Calculated properties

Task: estimate the DFT-r2SCAN result for D022 VPt3 [I4/mmm].
Answer: net magnetic moment μ 0.00 Bohr magnetons per atom
In the lab, it shows a saturation moment per atom of 0.025 μB (4.2 K, high-field magnetization to 150 kOe).

Task: estimate the DFT-r2SCAN result for Na2LiAu2Sn2 [P-4m2, tetragonal].
Answer: net magnetic moment μ 0.00 Bohr magnetons per atom

Task: estimate the r²SCANh result for rock-salt GeS.
Answer: net magnetic moment μ 0.00 Bohr magnetons per atom

Task: estimate the DFT-r2SCAN result for GdFeNi2 [P63/mmc].
Answer: net magnetic moment μ 0.99 Bohr magnetons per atom

Task: estimate the r²SCAN+U result for Cr12O17S [C2, monoclinic].
Answer: net magnetic moment μ 0.00 Bohr magnetons per atom

Task: estimate the DFT-r2SCAN result for Gd2Ta2O5N2 [I4_122, tetragonal].
Answer: net magnetic moment μ 0.00 Bohr magnetons per atom

Task: estimate the DFT-r2SCAN result for Mg6SeS5 [C2/m, monoclinic].
Answer: net magnetic moment μ 0.00 Bohr magnetons per atom

Q: What does DFT-r2SCAN give for Ba3SnS [R3c, rhombohedral]?
A: The net magnetic moment μ is 0.00 Bohr magnetons per atom.

Q: What does DFT-HSE06 give for Lu4HfGe2O12 [Pmmn, orthorhombic]?
A: The net magnetic moment μ is 0.00 Bohr magnetons per atom.

Task: estimate the DFT-r2SCAN result for rock-salt LaN.
Answer: net magnetic moment μ 0.00 Bohr magnetons per atom

Q: What does r²SCAN+rVV10 give for Ba2SnSbO6 [P4/mmm, tetragonal]?
A: The net magnetic moment μ is 0.00 Bohr magnetons per atom.

Task: estimate the DFT-r2SCAN result for La5Pb2Ge2 [Cmce] (remark: the magnetic order is undecided).
Answer: net magnetic moment μ 0.10 Bohr magnetons per atom

Q: What does r²SCAN+rVV10 give for quartz-type BPO4?
A: The net magnetic moment μ is 0.00 Bohr magnetons per atom.

Task: estimate the DFT-r2SCAN result for K7Pd6Se12I [R3m, rhombohedral].
Answer: net magnetic moment μ 0.00 Bohr magnetons per atom

Task: estimate the DFT-r2SCAN result for Ca2YP2 [P-3m1, trigonal].
Answer: net magnetic moment μ 0.00 Bohr magnetons per atom

Q: What does DFT-r2SCAN give for Ca2Zr3O8 [C2/m]?
A: The net magnetic moment μ is 0.00 Bohr magnetons per atom.

Q: What does DFT-HSE06 give for CuHgInTe3 [P222_1, orthorhombic]?
A: The net magnetic moment μ is 0.00 Bohr magnetons per atom.

Q: What does DFT-r2SCAN give for SrBi4Si3O13 [P63]?
A: The net magnetic moment μ is 0.00 Bohr magnetons per atom.

Task: estimate the DFT-r2SCAN result for Y2Sc3O7 [C2/m, monoclinic].
Answer: net magnetic moment μ 0.00 Bohr magnetons per atom